DFT results

Compound & Space group & System & Functional & Remark & Volume [Å³ per atom] & measured \\
\hline
IrPtCu$_{6}$ & No. 123 & - & PET-MAD-S 1.6 (machine-learned potential) & - & 12.4 & - \\
Cd2HgS2Te & Imm2 & - & PBEsol & - & 27.7 & - \\
ordered Na$_{0.5}$Rb$_{0.5}$BiS$_{2}$ & No. 5 & - & HSE06 & - & 30.0 & - \\
Mg$_{3}$ZrTi$_{2}$Pd$_{6}$ & No. 71 & - & r2SCAN & - & 16.2 & - \\
Be$_{3}$ZnSe$_{4}$ & No. 215 & - & HSE06 & - & 18.5 & - \\
ordered Sn$_{0.125}$Si$_{0.875}$ & No. 156 & - & PET-MAD-S 1.6 (machine-learned potential) & - & 21.8 & - \\
ScInGaAl & Pmmm & - & r2SCAN & - & 18.8 & - \\
SbP$_{3}$ & No. 1 & - & r2SCAN+D3(BJ) & - & 22.6 & - \\
NaF & I4/mmm & - & rVV10 & doubtful: two programs disagree under rVV10 & 16.2 & NaF (Fm-3m): volume 12.49 Å³/atom (341 K, diffraction) \\
Zr5Al & Cmmm & - & r2SCAN & - & 21.8 & - \\
In$_{7}$N$_{2}$P$_{4}$As & No. 160 & - & MACE-MPA-0 (machine-learned potential) & - & 23.8 & - \\
YLuZr & No. 156 & - & r2SCAN & - & 28.0 & - \\
Ba3MoO6 & R-3 & - & r2SCAN & - & 18.4 & - \\
La$_{2}$Pt$_{2}$Zn & No. 71 & - & PBEsol & - & 22.0 & - \\
ordered AgInTe$_{0.5}$Se$_{1.5}$ & No. 5 & - & r2SCAN & - & 29.5 & - \\
wurtzite BeO & No. 186 & - & LDA & - & 6.8 & volume 6.90 Å³/atom (diffraction) \\
BeCuAgGeS4 & I-4 & - & HSE06 & - & 18.6 & - \\
ordered AlP$_{0.25}$As$_{0.75}$ & No. 12 & - & HSE06 & - & 17.5 & - \\
NiAu2CuSn2 & Immm & at 4 GPa & vdW-DF & - & 18.6 & - \\
Li$_{2}$H$_{4}$O$_{2}$BrI & No. 25 & - & r2SCAN+D3(BJ) & - & 13.8 & - \\
YCuBC & No. 129 & - & PET-OMat-S (machine-learned potential) & - & 12.6 & - \\
CaAgCdSi$_{2}$ & No. 119 & - & PBEsol & - & 19.5 & - \\
IrCu$_{8}$ & No. 139 & +1.5% uniaxial strain parallel to [110] & BEEF-vdW & - & 12.6 & - \\
CuCrSe2 & R3m & at 10 GPa & HSE06 & - & 17.4 & CuCrSe2 (R3m) at ambient pressure: volume 18.89 Å³/atom (diffraction) \\